Simulation summary

| Formula | Symmetry | System | Functional | Remark | Result | lab value |
|---|---|---|---|---|---|---|
| Ba$_4$OBr$_6$ | P6$_3$mc | -0.75% axial strain in the [0001] direction | PET-OMat-S (machine-learned potential) | - | E$_{strain}$ 0.165 meV/atom; tension-positive uniaxial stress -0.201 GPa | - |
| anti-Ruddlesden-Popper Ca$_4$Sb$_2$O | - | - | DFT (PBEsol) | doubtful | average electronic part of the relative permittivity 10.01; direction-averaged n(0) 3.164 | - |
| Nb$_3$Zr | P2/m | - | DFT (r2SCAN) | - | density of electronic states g(E) within roughly 0.2 eV on either side of the Fermi level 1.400 states/eV per atom; mean magnitude of the group velocity on the Fermi surface 3.715 10⁵ m/s | - |
| RuTiBa$_2$O$_6$ | P4/mmm | (001) in-plane biaxial strain of -0.5% | DFT (PBEsol) | - | density of electronic states g(E) within roughly 0.2 eV on either side of the Fermi level 0.365 states/eV per atom; degree of spin polarisation around E$_F$ 16.99 %; E$_{strain}$ 0.913 meV/atom; mean in-plane stress (negative in compression) -1.925 GPa | - |
| TiHf2SiO8 | Pm | - | DFT (r2SCAN) | - | mean distance d$_{avg}$ of the 6 nearest atoms from the Ti site 1.977 Å | - |
| MgSnAs2 | R3m | -3% uniaxial strain along [0001] | DFT (LDA) | doubtful | density of electronic states g(E) within roughly 0.2 eV on either side of the Fermi level 0.092 states/eV per atom | - |
| B$_3$N$_2$As | Imm2 | - | DFT (PBEsol) | - | E$_{form}$ -0.35 eV per atom | - |
| BN | P-6m2 | - | DFT (PBE) | - | density of electronic states g(E) within roughly 0.2 eV on either side of the Fermi level 0.213 states/eV per atom; mean magnitude of the group velocity on the Fermi surface 8.771 10⁵ m/s | - |
| Ni$_7$Pt | C2/m | - | DFT (r2SCAN) | doubtful: it includes the strain energy of another functional's geometry | E$_{form}$ -0.03 eV per atom | - |
| PbTiSr$_2$O$_6$ | Amm2 | pressure: 3 GPa | MACE-MPA-0 (machine-learned potential) | - | cell volume per atom 14.0 Å3/atom | - |
| L10 FeNi | - | (001) in-plane biaxial strain of +2.4% | DFT (LDA) | - | calculated bandgap energy 0.00 eV | - |
| Bi$_2$NiRu | P-3m1 | - | vdW-DF2 | - | density of electronic states g(E) within roughly 0.2 eV on either side of the Fermi level 0.904 states/eV per atom | - |
| V$_2$H | C222 | - | DFT (PBEsol) | - | density of electronic states g(E) within roughly 0.2 eV on either side of the Fermi level 0.671 states/eV per atom; mean magnitude of the group velocity on the Fermi surface 3.390 10⁵ m/s | - |
| TaHfSe$_2$Te$_2$ | - | nanosheet, +4% uniaxial strain along the shortest lattice vector, other dimensions fixed | DFT (PBEsol) | - | mean NN distance 2.677 Å; geometric thickness (center to center of the outermost atoms) 3.380 Å; shortest center-to-vertex distance in the Se coordination polyhedron 2.599 Å; distance from selenium to the furthest atom in its first coordination sphere 2.646 Å | - |
| Zn$_2$GeSnO$_6$ | R3 | - | MACE-MPA-0+D3(BJ) (machine-learned potential) | - | cell volume per atom 10.9 Å3/atom | - |
| TaLaBa$_2$O$_6$ | R-3 | -0.75% axial strain in the [0001] direction | DFT (PBE) | - | E$_{strain}$ 0.409 meV/atom; tension-positive uniaxial stress -0.946 GPa | - |
| ordered Hf$_{0.6}$Zr$_{0.4}$N | C2/m | -3% axial strain in the [100] direction | DFT (PBE) | - | density of electronic states g(E) within roughly 0.2 eV on either side of the Fermi level 0.319 states/eV per atom; E$_{strain}$ 10.75 meV/atom; tension-positive uniaxial stress -9.810 GPa | - |
| EuGeN$_2$ | P3m1 | - | DFT (r2SCAN) | - | mean magnitude of the group velocity on the Fermi surface 1.344 10⁵ m/s; max. atomic spin moment m$_s$ 6.328 Bohr magnetons | - |
| ordered Hf$_{0.25}$Zr$_{0.75}$O$_2$ | Amm2 | (001) in-plane biaxial strain of +1.5%, no out-of-plane cell relaxation | DFT (LDA) | doubtful: it includes the strain energy of another functional's geometry | E$_{strain}$ 36.70 meV/atom | - |
| ZrGe$_4$SiN$_8$ | R3m | - | DFT (PBEsol) | without LO-TO splitting | highest phonon wavenumber at q = 0 (without LO–TO splitting) 940 cm-1 | - |
| GdOBr | P4/nmm | (001) in-plane biaxial strain of -1% | hybrid DFT (HSE06) | - | total magnetic moment per atom 2.33 μB per atom | - |
| TiZrS2Se2 | P3m1 | - | PET-OMat-S+D3(BJ) (machine-learned potential) | - | frequency of the lowest Γ-point optical mode (negative values denote imaginary frequencies) 35.43 cm-1 | - |
| CdPbTe$_2$ | R-3m | - | DFT (PBE) | - | a-axis length 4.480 Å; c lattice constant 21.87 Å; calculated density 7.532 g/cm^3; mean NN distance 3.121 Å; shortest center-to-vertex distance in the Pb coordination polyhedron 3.259 Å; distance from lead to the furthest atom in its first coordination sphere 3.259 Å | - |
| Mo7CrN8 | Pmm2 | +1.2% biaxial strain in the (001) plane | DFT (PBEsol) | - | cell volume per atom 9.7 Å3/atom | - |
| Al$_6$PAs$_3$Sb$_2$ | P3m1 | (10-10) in-plane biaxial strain of +1.6% | DFT (LDA) | doubtful: the gap is so narrow that the bands may be crossed or inverted | calculated smallest direct gap 0.139 eV | - |
| Cu$_2$Ru$_4$Ta$_3$Ti$_3$ | P-3m1 | (0001) in-plane biaxial strain of +2.4%, no out-of-plane cell relaxation | PET-OMAD-S (machine-learned potential) | - | E$_{strain}$ 22.69 meV/atom; mean in-plane stress (negative in compression) 9.767 GPa | - |
| LuRbSeTe | Pmm2 | - | DFT (PBE) | - | calculated bandgap energy 1.65 eV | - |
| rhombohedral perovskite NbKO$_3$ | - | - | DFT (PBE) | - | cell volume per atom 13.4 Å3/atom | NbKO3 (P4mm): volume 12.98 Å³/atom (diffraction) |
| ReSTe | R3m | - | DFT (r2SCAN) | - | calculated bandgap energy 0.00 eV | - |
| B1 GdN | - | (001) in-plane biaxial strain of -4.5% | LAK | - | calculated bandgap energy 0.00 eV | GdN (Fm-3m): band gap 0.95 eV (film, 95 nm, optical absorption) |
| A15 V$_3$Si | - | (001) in-plane biaxial strain of +3% | DFT (PBEsol) | - | calculated density 5.777 g/cm^3; mean NN distance 2.369 Å; shortest center-to-vertex distance in the Si coordination polyhedron 2.582 Å; distance from silicon to the furthest atom in its first coordination sphere 2.660 Å; lattice strain Δd/d$_0$ of the (001) planes -2.567 % | unstrained V3Si (A15, Pm-3n): density 5.67 g/cm³ (fast-neutron irradiated, hydrostatic weighing) |
| Ge$_4$SnC$_3$ | P3m1 | (0001) in-plane biaxial strain of +1.5% | GFN1-xTB (tight binding) | - | cell volume per atom 16.4 Å3/atom | - |